According to hybrid DFT (HSE06), CsYIn2Br6 [R3] has a calculated energy band gap of 3.98 eV. At the hybrid DFT (HSE06) level, Cu2InGaSe2Te2 [C2] shows a calculated energy band gap of 0.95 eV. According to optPBE-vdW, Sn2Se3 [C2/m] has a calculated energy band gap of 0.00 eV. At the HSE12s level, Mo3Pb [Pm-3n] shows a calculated energy band gap of 0.00 eV. According to DFT (LDA), ordered Zr0.5Ti0.5N [Pmma] has a calculated energy band gap of 0.00 eV. At the hybrid DFT (HSE06) level, HfNbCu [P4/nmm] (using the HfMoCu cell parameters) shows a calculated energy band gap of 0.00 eV. According to DSH, ordered Sc0.25Al0.75N [P3m1] has a calculated energy band gap of 5.02 eV. According to DFT (PBEsol), Mg3ZnSi4O12 [C2] has a calculated energy band gap of 4.20 eV. At the MS1 level, AuS [C2/m] (biaxially strained by -2.25% in the (100) plane, cell otherwise fixed) shows a calculated energy band gap of 0.96 eV. At the hybrid DFT (HSE06) level, cubic perovskite CsYbCl3 [Pm-3m] (+2.4% uniaxial strain along [110], other dimensions held) shows a calculated energy band gap of 3.11 eV. At the DFT (r2SCAN) level, In2Al2PAs3 [P3m1] ((10-10) plane strained biaxially by +2.4%) shows a calculated energy band gap of 0.83 eV. According to DD-r2SCANH, In2Ga2SSe3 [Pm] (-2% biaxial strain in the (001) plane) has a calculated energy band gap of 2.25 eV. At the HSE12s level, Pd2AuAl3 [P4/mmm] (using the Pd2NiAl3 cell parameters) shows a calculated energy band gap of 0.00 eV. At the hybrid DFT (HSE06) level, Ti3Si4C7 [R3m] (biaxially strained by +2% in the (10-10) plane, cell otherwise fixed) shows a calculated energy band gap of 1.33 eV. According to HISS, LaNi2Ga [R-3m] has a calculated energy band gap of 0.00 eV. At the hybrid DFT (HSE06) level, YPdGe2 [R-3m] shows a calculated energy band gap of 0.00 eV. At the hybrid DFT (HSE06) level, Ba4TeSe3 [R-3m] shows a calculated energy band gap of 2.47 eV. At the DFT (r2SCAN) level, Ta3WN4 [P-6m2] shows a calculated energy band gap of 0.00 eV. According to PBEsol+DMFT, ZrNi2Al [P63/mmc] has a calculated energy band gap of 0.00 eV. Measurements on ZrNi2Al (Heusler, Fm-3m) find a band gap of 0 eV (a metal, no gap). At the hybrid DFT (HSE06) level, monoclinic HfO2 [P21/c] (+3% shear strain between [100] and [010]) shows a calculated energy band gap of 5.68 eV. Experiment gives unstrained HfO2 (P21/c) a band gap of 5.9 eV. According to WC, Cd6HfO8 [Fm-3m] (using the Ca6HfO8 cell parameters) has a calculated energy band gap of 0.00 eV. At the DFT (PBEsol) level, Ti4Cr4C3N [I4mm] shows a calculated energy band gap of 0.00 eV. According to r2SCAN+D3(BJ)-ATM, ScAlPAs [R3m] ((11-20) plane strained biaxially by +0.5%) has a calculated energy band gap of 1.17 eV. According to DD-PBE0+SOC, KNaCa2Br6 [R3] (using the KNaSr2Br6 cell parameters) has a calculated energy band gap of 7.04 eV. According to mTASK, zircon-type LuVO4 [I41/amd] (+2% uniaxial strain along [110]) has a calculated energy band gap of 4.11 eV. Experiment gives unstrained LuVO4 (I41/amd) a band gap of 3.8 eV (single crystal). According to BLYP, BaPdO3 [P63mc] (+2.4% uniaxial strain along [11-20]) has a calculated energy band gap of 1.45 eV. At the hybrid DFT (HSE06) level, ordered Sn0.75Ge0.25Te [P3m1] (remark: doubtful) shows a calculated energy band gap of 0.22 eV. According to HSE12s, Ti3Pb [P63/mmc] has a calculated energy band gap of 0.00 eV. According to DFT (PBEsol), ZrCu2In [Fm-3m] has a calculated energy band gap of 0.00 eV. At the hybrid DFT (HSE06) level, FePtNi10 [C2/m] shows a calculated energy band gap of 0.00 eV. According to hybrid DFT (HSE06), Ba2ScRuO6 [Fm-3m] (remark: not the ground state) has a calculated energy band gap of 1.89 eV. According to DD-r2SCANH, CaPbTe2 [R-3m] has a calculated energy band gap of 2.27 eV.